{"formula": "Fe₂CoCu intermetallic", "sg": "No. 65", "xc": "MACE-MPA-0 (machine-learned potential)", "ΔEf [eV per atom]": 0.09}
{"formula": "Al₄PAs₂Sb", "sg": "No. 25", "case": "(001) in-plane biaxial strain of +3%", "xc": "HSE06@PBE", "calculated band gap [eV]": 1.45}
{"formula": "PdCo₃Si₄ (palladium cobalt silicide)", "sg": "No. 146", "xc": "GGA-PBE", "remark": "without LO-TO splitting", "maximum zone-center phonon frequency (no LO-TO splitting) [cm^-1]": 394}
{"formula": "Ca₂YCP", "sg": "No. 123", "xc": "PET-OMAD-S (machine-learned potential)", "bulk modulus K [GPa]": 62}
{"formula": "CSiO₄", "sg": "No. 109", "case": "+2.4% strain along [110], no Poisson relaxation", "xc": "r2SCAN meta-GGA", "me* [mₑ]": 0.46}
{"formula": "Al₂GaP₂As", "sg": "No. 156", "xc": "PBE0", "calculated band gap [eV]": 2.83}
{"formula": "Li₂SnMoO₆ (lithium tin molybdenum oxide)", "sg": "No. 146", "xc": "PET-OMAD-S (machine-learned potential)", "bulk modulus K [GPa]": 124}
{"formula": "MgCdZn₂S₄ (magnesium cadmium zinc sulfide)", "sg": "No. 156", "xc": "MACE-MPA-0 (machine-learned potential)", "ΔEf [eV per atom]": -0.90}
{"formula": "Cu2SnS3", "sg": "Cc", "case": "-1.2% biaxial strain in the (001) plane", "xc": "GGA-PBE", "volume per atom [A^3/atom]": 20.3, "expt.": "unstrained Cu2SnS3 (Cc): volume 20.06 Å³/atom (293 K, diffraction)"}
{"formula": "GaSc₅N₆ (gallium scandium nitride)", "sg": "No. 38", "case": "(001) in-plane biaxial strain of -0.5%", "xc": "GGA-PBEsol", "calculated band gap [eV]": 0.65}
{"formula": "magnesium tin nitride (MgSnN₂)", "sg": "No. 156", "xc": "PET-OMat-S+D3(BJ) (machine-learned potential)", "bulk modulus K [GPa]": 120}
{"formula": "BaPSe3", "sg": "P21/c", "xc": "HSE06@PBE", "calculated lowest direct band-gap energy E_dir [eV]": 3.104}
{"formula": "Sn₂Ge₂SeSTe₂", "sg": "No. 6", "case": "(001) in-plane biaxial strain of +1.5%", "xc": "DFT-LDA", "remark": "doubtful", "E(ε) − E(0) [meV/atom]": 2.012}
{"formula": "lanthanum ferrite (LaFeO₃)", "sg": "No. 167", "case": "external pressure of 3 GPa", "xc": "DFT-LDA", "net magnetization [μ_B/atom]": 0.62, "expt.": "LaFeO3 (orthorhombic perovskite, Pnma) at ambient pressure: saturation moment per atom 0.0088 μB (single crystal, in a saturating field, weak ferromagnetic moment of canted antiferromagnet)"}
{"formula": "Ba₄CaZr₅O₁₅ (barium calcium zirconium oxide)", "sg": "No. 65", "case": "-2% uniaxial strain parallel to [001]", "xc": "rigid-ion Morse (force field)", "E(ε) − E(0) [meV/atom]": 7.146, "uniaxial stress (tension positive) [GPa]": -8.117}
{"formula": "DyYN2", "sg": "P4/mmm", "xc": "LAK", "near-Fermi-level density of states (DOS, window half-width ≈ 0.2 eV) [states/eV per atom]": 1.135, "average Fermi velocity [10⁵ m/s]": 0.801, "spin polarization near the Fermi level [%]": -96.26, "maximum site-projected spin moment [μB]": 4.747}
{"formula": "gallium antimonide (GaSb)", "sg": "No. 59", "xc": "DFT-LDA", "near-Fermi-level density of states (DOS, window half-width ≈ 0.4 eV) [states/eV per atom]": 0.426}
{"formula": "EuGe2-type calcium disilicide", "xc": "GGA-PBE", "ΔEf [eV per atom]": -0.36, "expt.": "CaSi2 (C12, R-3m): formation enthalpy -151 kJ/mol (298 K)"}
{"formula": "RuCoNi intermetallic", "sg": "No. 156", "case": "(0001) in-plane biaxial strain of +3%", "xc": "GGA-PBEsol", "near-Fermi-level density of states (DOS, window half-width ≈ 0.2 eV) [states/eV per atom]": 1.504, "average Fermi velocity [10⁵ m/s]": 2.871, "spin polarization near the Fermi level [%]": -18.68, "maximum site-projected spin moment [μB]": 1.425, "E(ε) − E(0) [meV/atom]": 33.24, "mean in-plane stress σ∥ (positive = tensile) [GPa]": 14.49}
{"formula": "Hf₂ZrNb₂N₅ (hafnium zirconium niobium nitride)", "sg": "No. 71", "case": "(001) in-plane biaxial strain of +1.5%", "xc": "PET-OMAD-S (machine-learned potential)", "E(ε) − E(0) [meV/atom]": 6.860, "mean in-plane stress σ∥ (positive = tensile) [GPa]": 6.483}
{"formula": "half-Heusler yttrium palladium bismuthide", "xc": "GGA-PBE", "volume per atom [A^3/atom]": 25.4}
{"formula": "LaPbPI₂", "sg": "No. 187", "xc": "DFT-LDA", "remark": "doubtful: it includes the strain energy of another functional's geometry", "ΔEf [eV per atom]": -0.59}
{"formula": "zincblende Si₀.₅Ge₀.₅", "sg": "No. 216", "xc": "GGA-PBEsol", "a [Å]": 5.557, "theoretical density [g/cm^3]": 3.898, "mean NN distance [Å]": 2.406, "shortest Ge–neighbor distance in the first coordination shell [Å]": 2.406, "maximum distance from Ge to its first-shell neighbors [Å]": 2.406}
{"formula": "tetragonal tin monophosphide", "xc": "PET-MAD-S 1.6 (machine-learned potential)", "bulk modulus K [GPa]": 65}
{"formula": "GaAlO₃ (gallium aluminum oxide)", "sg": "No. 155", "case": "R32 ordering, 71% unlike pairs", "xc": "GGA-PBEsol", "calculated band gap [eV]": 3.96, "expt.": "GaAlO3 (alloy, R-3c): band gap 6.45 eV (film, XPS energy-loss onset)"}
{"formula": "lead(II) oxide (PbO)", "case": "2D form", "xc": "GGA-PBEsol", "conduction band minimum below the vacuum level [eV]": 2.05}
{"formula": "zinc metastannate (ZnSnO₃)", "sg": "No. 12", "xc": "PBE0@PBE", "calculated band gap [eV]": 3.07, "expt.": "ZnSnO3 (phase not stated): band gap 3.5 eV (1e+20 carriers per cm³)"}
{"formula": "Mg₃Sb₂As₂P₂", "sg": "No. 35", "xc": "r2SCAN meta-GGA", "a [Å]": 8.706, "length of lattice vector b [Å]": 8.860, "lattice parameter c [Å]": 6.234, "theoretical density [g/cm^3]": 3.648, "mean NN distance [Å]": 2.653, "shortest As–neighbor distance in the first coordination shell [Å]": 2.688}
{"formula": "CuIn2Se3Br", "sg": "P1", "case": "+2% uniaxial strain along [100]", "xc": "GGA-PBE", "maximum distance from Br to its first-shell neighbors [Å]": 2.754, "average lateral strain [%]": -0.596}
{"formula": "NaBiTi2O6", "sg": "P4mm", "case": "+0.5% biaxial strain in the (001) plane", "xc": "PW91", "remark": "doubtful", "me* [mₑ]": 0.88}
{"formula": "ordered W₀.₅Mo₀.₅N", "sg": "No. 164", "case": "+3% uniaxial strain parallel to [0001]", "xc": "GGA-PBE", "a [Å]": 2.832, "lattice parameter c [Å]": 5.911, "theoretical density [g/cm^3]": 12.45, "mean NN distance [Å]": 2.200, "shortest N–neighbor distance in the first coordination shell [Å]": 2.197, "maximum distance from N to its first-shell neighbors [Å]": 2.211}
{"formula": "Mg2GeSiO6", "sg": "R3", "case": "+1% biaxial strain in the (0001) plane, other dimensions held", "xc": "MACE-MPA-0 (machine-learned potential)", "E(ε) − E(0) [meV/atom]": 2.967, "mean in-plane stress σ∥ (positive = tensile) [GPa]": 4.873}